DFT results

r2SCAN+rVV10 run on ZnPbSb2 (I-42d, tetragonal) finished: compression modulus = 45 GPa
r2SCAN+rVV10 run on Hf3PSe3 (I4_132, cubic) finished: compression modulus = 87 GPa
r2SCAN+rVV10 run on ZrSnO4 (P2/c) finished: compression modulus = 179 GPa
r²SCAN run on Ga8As7P (F-43m, cubic) finished: compression modulus = 74 GPa
r²SCAN run on Sr3Ni2Ga3 (C2/m, monoclinic) finished: compression modulus = 42 GPa
r2SCAN+rVV10 run on YMg4Pd (Pmma) finished: compression modulus = 54 GPa
r2SCAN+rVV10 run on Y3Cu2Ga (P-3m1, trigonal) finished: compression modulus = 76 GPa
r²SCAN run on Ag8Al7NbO16 (P-3m1, trigonal) finished: compression modulus = 147 GPa
r²SCAN run on RbNdS2 (R-3m, rhombohedral) finished: compression modulus = 43 GPa
r2SCAN+rVV10 run on SiNF (Pmn2_1, orthorhombic) finished: compression modulus = 82 GPa
r2SCAN+rVV10 run on PbY4Te3 (I4/mmm, tetragonal) finished: compression modulus = 65 GPa
r2SCAN+rVV10 run on Hg2CdSe3 (Imm2) finished: compression modulus = 53 GPa
r²SCAN run on Zr2Co2Zn (Immm, orthorhombic) finished: compression modulus = 141 GPa
r²SCAN run on Mn3Al4 (Immm, orthorhombic) finished: compression modulus = 73 GPa
GGA-PBEsol run on Zr2InN (P6_3/mmc, hexagonal) finished: compression modulus = 145 GPa
r2SCAN+rVV10 run on SrPbO3 (Pnma, orthorhombic) finished: compression modulus = 96 GPa
r²SCAN run on UHf3N4 (R-3m, rhombohedral) finished: compression modulus = 253 GPa
GGA-PBEsol run on CaPtGe (Pnma, orthorhombic) finished: compression modulus = 102 GPa
r²SCAN run on FeAlO4 (P2_1/c, monoclinic) finished: compression modulus = 224 GPa
r²SCAN run on CrCoP (Pnma, orthorhombic) finished: compression modulus = 175 GPa
r²SCAN run on BiTh2N2 (I4/mmm, tetragonal) finished: compression modulus = 74 GPa
r²SCAN run on Y2PtGe (P2_1/m, monoclinic) finished: compression modulus = 96 GPa
r²SCAN run on Mg2Zr (I4/mmm, tetragonal) finished: compression modulus = 57 GPa
r²SCAN run on GaAlSb2 (P-4m2, tetragonal) finished: compression modulus = 55 GPa
r²SCAN run on Bi3TiNbO9 (P2_1, monoclinic) finished: compression modulus = 74 GPa
r²SCAN run on CaMnGe (P4/nmm, tetragonal) finished: compression modulus = 57 GPa
r2SCAN+U run on Li5Ni2Fe5O12 (Cm, monoclinic) finished: compression modulus = 155 GPa
r²SCAN run on Ca3Bi2O (Cmcm, orthorhombic) finished: compression modulus = 44 GPa
r²SCAN run on NaNdO2 (R-3m, rhombohedral) finished: compression modulus = 77 GPa
r2SCAN+rVV10 run on Cs4PbCl6 (R-3c) finished: compression modulus = 16 GPa [experimental value: bulk modulus 13.2 GPa (trigonal phase I, single crystal, 300 K, high-pressure single-crystal X-ray diffraction)]
r2SCAN+rVV10 run on Ba2CaP2 (P2_1/c, monoclinic) finished: compression modulus = 36 GPa
r2SCAN+rVV10 run on LaMn2GeN (Cmcm) finished: compression modulus = 100 GPa